Simulation summary

Within PBEsol, the (112̄0) facet of rhombohedral AlGa₄N₃P₂ in R3m, rhombohedral (5.1 Å film) is found to have a γ_surf of 0.9 J/m2.
Within PBE, the (100) surface of LaNi2P2 in I4/mmm (4.0 Å film) is found to have an average distance from each atom to its closest neighbor of 2.349 Å, a slab thickness between the outermost nuclei of 2.048 Å and a shortest interatomic distance of 2.235 Å.
The (001) surface of beta-Sn in I41/amd (6.3 Å film) was studied in LDA (VWN) (remark: doubtful), where its D(E) averaged from about 0.2 eV below to about 0.2 eV above EF equals 0.565 states/eV per atom.
The (100) facet of orthorhombic ordered SnS₀.₅Se₀.₅ in Pmn2₁, orthorhombic (4.1 Å film) was studied in PBEsol, where its E_vac − E_VBM equals 4.9 eV.
An indium atom occupying a zinc lattice site in tetragonal zinc selenide in I4̄m2, tetragonal (under -1% of biaxial strain in the (001) plane, 6.25% In) was studied in WC, where its total spin moment per cell equals 0.923 μB and its maximum local spin moment equals 0.134 μB.
Within PBE, a neutral Sn vacancy in SnSi3Ge4 in R3m (32-atom cell) (remark: doubtful) is found to have a D(E) averaged from about 0.4 eV below to about 0.4 eV above EF of 0.205 states/eV per atom.
The (110) facet of cubic KCsS in F4̄3m, cubic (8.2 Å film) was studied in r²SCAN, where its conduction band minimum below the vacuum level equals 1.3 eV.
Within PBE, a (111) slab of GaFe₃ (about 8 Å thick, with Pt for the outermost Fe) is found to have a calculated VBM–CBM gap of 0.0 eV.
orthorhombic SnIn₃ in Cmmm, orthorhombic was studied in PET-OMat-S (machine-learned potential) (remark: doubtful: it relaxed to a cell whose proportions differ from the given one's by over 8%), where its volume equals 28 Å^3/atom.
The (010) facet of orthorhombic SnTiO₄ in Cmmm, orthorhombic (6.7 Å film) was studied in LDA, where its conduction band minimum below the vacuum level equals 5.4 eV.
Within PBE, a platinum atom occupying a cobalt lattice site in fluorite-type cobalt disilicide (1 in 8) is found to have an a-axis length of 5.412 Å, a ⟨d⟩ from the doped site to its 8 NNs of 2.475 Å and an atomic volume change ΔΩ/Ω0 of 2.992 %.
Within PET-MAD-S 1.6+D3(BJ) (machine-learned potential), neutral antisite silicon on the carbon sublattice (next to 3 Si and 1 Ti) in hexagonal TiSiC₂ in P6₃mc, hexagonal (32-atom cell, from the pure elements) is found to have a formation enthalpy of 2.0 eV.
alpha-tungsten was studied in PBE, where its D(E) averaged from about 0.4 eV below to about 0.4 eV above EF equals 0.484 states/eV per atom, its Voigt–Reuss–Hill shear modulus equals 147.5 GPa, its Young's modulus (Voigt–Reuss–Hill average) equals 380.9 GPa, its elastic modulus C11 equals 512.0 GPa, its elastic modulus C12 equals 199.3 GPa and its elastic modulus C44 equals 142.0 GPa. Experiment gives it a shear modulus of 148 GPa (drawn), a Young's modulus of 406 GPa, a C11 of 501 GPa (bcc, single crystal, 298 K), a C12 of 204.6 GPa (single crystal, 298 K, ultrasonic pulse superposition) and a C44 of 157 GPa (single crystal, 298 K).
An isolated sheet of Fe₂AsI was studied in PBE (remark: doubtful), where its work function equals 5.2 eV.
InGa3Al2N6 in Cm was studied in HSE06+D3(BJ)-ATM, where its calculated largest spacing between adjacent energy levels near the Fermi level equals 3.062 eV and its calculated occupied-unoccupied gap equals 3.062 eV.
Within rev-vdW-DF2, a bromine atom occupying a selenium lattice site (site 5 of 5) in monoclinic ordered GeS₀.₁₂₅Se₀.₈₇₅ in Pm, monoclinic (14.3% Br) is found to have a calculated largest spacing between adjacent energy levels near the Fermi level of 0.362 eV and a calculated occupied-unoccupied gap of 0.000 eV.
Within PBEsol, the (001) facet of monoclinic KSbO₂ in C2/c, monoclinic (4.6 Å film) is found to have a γ_surf of 0.3 J/m2.
The (100) facet of tetragonal ZrCo₂Si₂ in I4/mmm, tetragonal (3.7 Å film) was studied in PET-OMat-S (machine-learned potential), where its γ_surf equals 2.3 J/m2.
ε-FeSi-type nickel monosilicide was studied in PBE, where its D(E) averaged from about 0.2 eV below to about 0.2 eV above EF equals 0.346 states/eV per atom.
The (0001) facet of rhombohedral ordered Si₀.₅Sn₀.₅ in R3̄m, rhombohedral (20.6 Å film, hydrogen-capped) was studied in PBEsol, where its conduction band minimum below the vacuum level equals 4.0 eV.
The (100) facet of orthorhombic ordered In₀.₂Ga₀.₈As in Imm2, orthorhombic (6.2 Å film) was studied in SevenNet-l3i5 (machine-learned potential), where its γ_surf equals 0.5 J/m2.
tetragonal Al₃CuIr₂Ru₂ in I4̄m2, tetragonal was studied in PET-MAD-S 1.6 (machine-learned potential), where its bulk modulus equals 216 GPa.
Within rev-vdW-DF2, an isolated sheet of monoclinic MoSnO₅ in P2₁/m, monoclinic (2 layers) is found to have a calculated smallest direct gap of 2.705 eV.
Within PBEsol, the (110) surface of B2 CoFe in Pm-3m (4.0 Å film) is found to have a work function of 4.9 eV.
Within r²SCAN, a platinum atom occupying a gold lattice site in beta-AuTi₃ (1 in 8) is found to have a D(E) averaged from about 0.4 eV below to about 0.4 eV above EF of 1.028 states/eV per atom.
cubic ordered Sn₀.₃₇₅Si₀.₆₂₅ in P4̄3m, cubic was studied in WC, where its enthalpy of formation equals 0.1 eV/atom.
tetragonal ordered Mo₀.₅W₀.₅O₃ in P4mm, tetragonal was studied in r²SCAN, where its calculated largest spacing between adjacent energy levels near the Fermi level equals 0.478 eV and its calculated occupied-unoccupied gap equals 0.478 eV.
The (100) facet of tetragonal AlCoPt in I4mm, tetragonal (5.5 Å film) was studied in PBEsol, where its magnetic moment equals 0.6 μ_B/atom.
A zinc atom occupying a silver lattice site (3-fold site) in orthorhombic silver sulfide in Cmcm, orthorhombic (1 in 16) was studied in PBEsol, where its a-axis length equals 4.718 Å, its cell parameter along the b axis equals 6.765 Å, its c-axis length equals 7.073 Å, its ⟨d⟩ from the doped site to its 3 NNs equals 2.347 Å and its atomic volume change ΔΩ/Ω0 equals -2.960 %.
The (100) facet of orthorhombic NiPdGe₂ in Pmn2₁, orthorhombic (14.3 Å film) was studied in optB88-vdW, where its work function equals 4.8 eV.
monoclinic SnTiS₄ in P2/m, monoclinic was studied in PBE, where its D(E) averaged from about 0.2 eV below to about 0.2 eV above EF equals 0.167 states/eV per atom.
Li substituting for Na in NaGaH4 in Cmcm (1 in 6) was studied in HSE06@PBE, where its calculated largest spacing between adjacent energy levels near the Fermi level equals 5.726 eV and its calculated occupied-unoccupied gap equals 5.726 eV.